Simulation summary

[LDA] CsCl-type IrGa, compare: structure: V_LDA = 13.47 A^3/atom, energy of formation ΔE_f (DFT-LDA) = -0.401 eV per atom; vs observed: volume = 13.55 Å³/atom (diffraction), formation enthalpy = -86.6 kJ/mol (give or take 0.019, by direct synthesis calorimetry)
[LDA] LiSiBO4 [No. 82], compare: elements: V_LDA = 9.11 A^3/atom, energy of formation ΔE_f (DFT-LDA) = -2.907 eV per atom; vs observed: volume = 9.29 Å³/atom (diffraction)